With LDA, we obtain for tetragonal Fe₃SnAl₂ (P4/mmm) a formation energy from the elements of -0.24 eV atom⁻¹. Calculations on orthorhombic Rb₂TlI₃ (Immm) (-0.75% biaxial strain parallel to (001)) with HISS+SOC yield a minimum optical phonon frequency ω_min at the Γ point (imaginary modes negative) of 20.04 1/cm. With GGA-PBEsol, we obtain for alpha-MoB a cell volume per atom of 10.2 Å3/atom. Experiment gives it a volume of 10.23 Å³/atom (diffraction). Calculations on tetragonal Ti₂HfBi (P4/mmm) with MS-B86bl yield a computed E_g of 0.00 eV. With r²SCAN, we obtain for rhombohedral InGa₃P₂Sb₂ (R3m) (strained +3% in shear between [112̄0] and [11̄00]) a nearest-neighbor distance averaged over all atoms of 2.486 Å, a minimum distance from Sb to its nearest neighbors of 2.586 Å and a longest Sb bond length in the first coordination shell of 2.792 Å. With LDA, we obtain for tetragonal ZrInSe (P4/nmm) a density of states N(E) averaged over approximately E_F ± 0.2 eV of 0.499 states/eV per atom. Calculations on rhombohedral SrCaPt₃Zn (R3m) (under 10 GPa pressure) with r²SCAN yield a cell length a of 5.495 Å, a c of 12.22 Å, a theoretical density of 12.13 g/cm³, a nearest-neighbor distance averaged over all atoms of 2.721 Å, a minimum distance from Pt to its nearest neighbors of 2.580 Å and a longest Pt bond length in the first coordination shell of 3.151 Å. Calculations on AgGa3As2Se2 (P-4m2) (-1.2% biaxial strain in the (110) plane) with GGA-PBEsol yield a cell volume per atom of 23.3 Å3/atom.